Computed values

PET-OMat-S (machine-learned potential) gives Ni4In3Sn3 (P3m1) (remark: without LO-TO splitting) a highest-frequency Γ mode without LO–TO splitting of 214 cm⁻¹.
Experimentally, IrNb (P4/mmm) has a volume of 15.66 Å³/atom (diffraction). SCAN predicts that L10 IrNb has a V/N of 15.5 Å3/atom.
HISS gives AgMn4C2As (P-6m2) (remark: doubtful) a V/N of 14.3 Å3/atom.
HISS predicts that Zn5Mo (P-62m) has a calculated energy band gap of 0.00 eV.
GAM predicts that Zn4Ag3CuLi (Imm2) (under biaxial strain of +1.5% in the (010) plane) has a N(E) within ~0.2 eV of E_F of 0.279 states/eV per atom, a total energy per atom referenced to zero strain of 3.049 meV atom⁻¹ and an average of the two in-plane principal stresses (tension taken as positive) of 2.203 GPa.
WC gives Pt2NbLi (P4/mmm) a N(E) within ~0.2 eV of E_F of 0.588 states/eV per atom and a mean magnitude of the group velocity on the Fermi surface of 5.761 10⁵ m/s.
r2SCAN predicts that CuO (R3m) (under biaxial strain of +0.8% in the (0001) plane) has a N(E) within ~0.2 eV of E_F of 1.189 states/eV per atom, a total energy per atom referenced to zero strain of 0.554 meV atom⁻¹ and an average of the two in-plane principal stresses (tension taken as positive) of 1.030 GPa.
When unstrained HfO2 (phase not stated) is measured, the band gap is 5.5 eV (approximate). WC gives HfO2 (Pa-3) (in the PtO2 lattice) a calculated energy band gap of 4.00 eV.
PBEsol gives MgCd2Te3 (Imm2) a V/N of 33.9 Å3/atom.
PBEsol predicts that Sn2RbCsO3 (R-3m) has a formation enthalpy of -1.47 eV/atom.
v2-sregTM gives Ni2RhMo7 (P3m1) a N(E) within ~0.2 eV of E_F of 1.011 states/eV per atom.
r²SCAN+D3(BJ) gives Sn3V2Se10 (P-3m1) (pressure: 8 GPa) a V/N of 20.7 Å3/atom.
optB88-vdW predicts that LuHBrI (P-3m1) has a stiffness matrix element C33 of 44.51 GPa, a stiffness matrix element C44 of 9.99 GPa and a VRH Poisson's ratio of 0.255.
PBEsol predicts that Sn2Si5C6Ge (R3m) has a N(E) within ~0.4 eV of E_F of 0.107 states/eV per atom.
In experiments on CaIrO3 (post-perovskite, Cmcm) at ambient pressure, the band gap is 0.34 eV (resistivity). HSE06 gives CaIrO3 (P6322) (at 4 GPa) a calculated energy band gap of 0.00 eV.
r2SCAN predicts that Ru4MnGe3 (I4/mmm) has a speed of sound (shear waves, polycrystal) of 2.595 km/s and a Debye temperature from elastic constants of 365.4 K.
TPSS predicts that ordered CdSe0.8Te0.2 (I4/mmm) has a V/N of 24.4 Å3/atom.
r2SCAN gives Cs2HI (P4/mbm) a lattice parameter a of 8.892 Å, a c-axis lattice parameter of 4.360 Å, a density of 3.793 g/cm³, a mean distance to the closest neighbouring atom of 3.307 Å, a smallest first-neighbour distance of hydrogen of 3.096 Å and a largest H–ligand distance in the first coordination shell of 3.096 Å.
GW (G0W0 from r²SCAN) predicts that C8H4N2O2 (P2_1/c) has a calculated energy band gap of 5.73 eV.
vdW-DF-cx predicts that AlBrI2 (P-1) (pressure: 4 GPa) has a calculated minimum direct band gap of 2.644 eV.
r²SCAN+D3(BJ) predicts that GaCuTe2 (Pm) (+1.6% (001) biaxial strain, out-of-plane dimension fixed) has a mean distance to the closest neighbouring atom of 2.643 Å, a smallest first-neighbour distance of gallium of 2.639 Å and a largest Ga–ligand distance in the first coordination shell of 2.721 Å.
HSE06+D3(BJ) gives ordered Zr0.5Ti0.5Te2 (P2/m) (remark: doubtful: the average over energy may be far from the value at the Fermi level itself, and can even change the other way) a N(E) within ~0.2 eV of E_F of 0.199 states/eV per atom.
PBEsol gives Tl2Te5 (C2/m) a formation enthalpy of -0.08 eV/atom.
WC gives Zn2Ni2NbTi (P-3m1) (under biaxial strain of -1.5% in the (0001) plane) a N(E) within ~0.2 eV of E_F of 0.468 states/eV per atom.